[r²SCAN+rVV10 shifted to the HSE06 gap] TlPbNpCl6 (P-31c): refractive index at 589 nm (across c) = 1.86, refractive index at 589 nm (along c) = 1.80
[r²SCAN+U] O12 Pu1 Tl4 U3 (C2/m): nearest neighbours (U–O) = 2.06 Å, nearest neighbours (Pu–O) = 2.23 Å, nearest neighbours (Tl–O) = 3.05 Å
[r²SCAN+U] Mn2 O7 Zn3 (Cmc2₁): hole mass (along a) = 6.5 m_e, hole mass (along c) = 7.2 m_e, hole mass (along b) = 9.1 m_e
[r²SCAN+U] Rb2TlUCl8 (P2/m): electrons per atom (filled shells, U 5f) = 2.6, band centre from the valence band top (filled shells, U 5f) = -2.67 eV, electrons per atom (filled shells, Cl 3p) = 5.4, band centre from the valence band top (filled shells, Cl 3p) = -2.75 eV
[r²SCAN+rVV10] Rb2U2S5 (Cmce): electron density of states mass = 6.5 m_e, effective density of conduction states at 300 K = 4.2e+20 per cm³, distance to the next conduction band of its spin = 0.02 eV, hole mass = 11 m_e, hole density of states mass = 7.4 m_e, effective density of valence states at 300 K = 5.1e+20 per cm³
[r²SCAN+rVV10] Au1 I7 (P1̄): formation energy = 0.0 eV per atom
[HSE06] Ca1 Cl8 Co2 Tl1 (P1̄): sizes of the largest moments within atomic spheres (Co) = 2.73 μB, sizes of the largest moments within atomic spheres (Cl) = 0.20 μB
[r2SCAN] Au5 In1 Zn2 (Cmmm): states at the Fermi level per eV per atom of its element (Au 5d) = 0.061, states at the Fermi level per eV per atom of its element (Zn 3d) = 0.004, states at the Fermi level per eV per atom of its element (In 5s) = 0.088, states at the Fermi level per eV per atom of its element (In 5p) = 0.32
[r²SCAN+rVV10] Br2 Cl1 Cs6 H3 (C2/m): electron density of states mass = 0.53 m_e, effective density of conduction states at 300 K = 9.8e+18 per cm³, distance to the next conduction band = 0.35 eV, hole mass = 14 m_e, hole density of states mass = 14 m_e, effective density of valence states at 300 K = 1.4e+21 per cm³
[HSE06] bilayer Ruddlesden–Popper La327 (Cmcm): sizes of the largest moments within atomic spheres (Ni) = 1.43 μB; vs lab value: ordered moment = 0.66 μB (powder, for Ni, 4 K, muon spin rotation)
[r²SCAN+U] Co2Mn3Cr(PO4)6 (P1): mean Bader basin volume (Co) = 10.7 Å³, mean Bader basin volume (Mn) = 6.9 Å³, mean Bader basin volume (Cr) = 7.5 Å³, mean Bader basin volume (P) = 2.8 Å³, mean Bader basin volume (O) = 14.6 Å³
[r2SCAN] Ca5Ga4Al (P4/mmm): mean Bader charge (Ca) = 1.30 e, mean Bader charge (Ga) = -1.32 e, mean Bader charge (Al) = -1.21 e
[r2SCAN] Cr1 Ge1 Ti1 (P6̄2m): quadrupole coupling size (Cr) = 4.01 MHz, highest NQR line (Cr) = 2.09 MHz
[r2SCAN] Mn6 Nb7 (R3̄m): magnetic moment = 0.0 μB per atom
[r²SCAN+rVV10] C₁₆H₂₂La₂O₁₄P₄ (P1̄): electron effective mass = 4.20 electron masses
[r2SCAN] In1 Pt1 Rh1 Zn1 (F4̄3m): nearest neighbours (Pt–Zn) = 2.72 Å, nearest neighbours (Rh–In) = 2.72 Å